DFT results

Formula  Space group  Case  expt.  Theory  Remark  Calculated band gap E_g [eV]
Mo2ReS4Se2  Cm  sheet, 1 layer  -  rev-vdW-DF2  -  0.00
Pt6Cu5As (001) surface  Immm  t_film = 11.8 Å  -  HSE06 hybrid DFT  -  0.00
Sc2ZrCoCu2Al3 (010) surface  Amm2  t_film = 22.6 Å  -  HSE06 hybrid DFT  -  0.00
Pb2VO4  I4/mmm  -  -  HSE06 hybrid DFT  doubtful  0.67
SrLa2Cu6  P6/mmm  -  -  AM05  -  0.00
Mg2HgZn2Te5  Imm2  -  -  DFT-LDA  -  0.72
LaNiGa (11-20) surface  P6_3/mmc  t_film = 8.5 Å  -  r2SCAN meta-GGA  -  0.00
CoPS  P21/c  -  CoPS (pyrite-type derivative, tetragonal): band gap = 0.4 eV (298 K)  DFT-LDA  -  0.17
ordered Ag2Te0.5Se2.5 (110) surface  I4/m  t_film = 18.5 Å  -  rMS-RPBEl  -  0.00
VGa2Al8 (001) surface  P-1  t_film = 6.9 Å  -  HSE06 hybrid DFT  -  0.00
YBr3  R-3  sheet, 2 layers  -  rVV10  -  3.81
Zr2Co2Al  Immm  (010) surface, 10.4 Å film  -  HSE06 hybrid DFT  -  0.00
RaAs2O6  P-31m  (10-11) surface, 10.4 Å film  -  HSE06 hybrid DFT  -  4.82
La2NiTiO6  P21/c  -  -  PBEsol+DMFT  -  3.11
Pd3CuIn2  P4/mmm  (110) surface, 6.9 Å film  -  HSE12s  -  0.00
V4MoPt5 (110) surface  P4/mmm  t_film = 3.8 Å  -  vdW-DF-C09  -  0.00
Ti3Cu2Ga (110) surface  P4/mmm  t_film = 3.9 Å  -  HSE06 hybrid DFT  -  0.00
Ru2CuAl3  -  (010) surface slab, film thickness ~12 Å, {110}-oriented with respect to the parent cubic axes, Ir in place of the outermost Ru  -  HSE06 hybrid DFT  -  0.00
LuAlH6  Fm-3m  -  -  HSE06 hybrid DFT  -  3.92
SiC (010) surface  Cm  t_film = 7.4 Å  bulk SiC (6H): band gap = 3.0 eV (approximate value)  DFT (PBEsol)  -  0.00
RbTlO (110) surface  C2/m  t_film = 10.6 Å  -  HISS+SOC  -  2.40
In3Sn (111) surface  Pm-3m  t_film = 5.4 Å  bulk In3Sn (I4/mmm): band gap = 0 eV (a metal, no gap)  DFT (PBEsol)  -  0.00
TaV5C6  C2/m  (010) surface, 4.4 Å film  -  DFT (PBEsol)  -  0.00
Ti2GaC MAX phase  P63/mmc  -  -  MGGAC  -  0.00
Sc4ZrAg  P4/mmm  -  -  DFT (PBEsol)  -  0.00
GeP  R3m  -  GeP (C2/m): band gap = 0.9 eV  HSE06+D3(BJ)  doubtful  0.39
MgZn2O3  P-3m1  -  MgZn2O3 (alloy, P63mc): band gap = 3.99 eV (film, optical transmission)  HSE06 hybrid DFT  -  3.74
Rh2In2Sn (100) surface  P4/mbm  t_film = 10.6 Å  -  r2SCAN+SOC  -  0.00
Al5GaSe6  Cm  -  -  HSE06+D3  -  2.05
Nb4V2Mo3  P-3m1  -  -  HISS  -  0.00
ordered In0.8Al0.2Sb  I-4m2  -  -  HSE06 hybrid DFT  -  0.63
ordered Cd0.5Zn0.5O (100) surface  Pna2_1  t_film = 5.9 Å  -  HSE06 hybrid DFT  -  2.15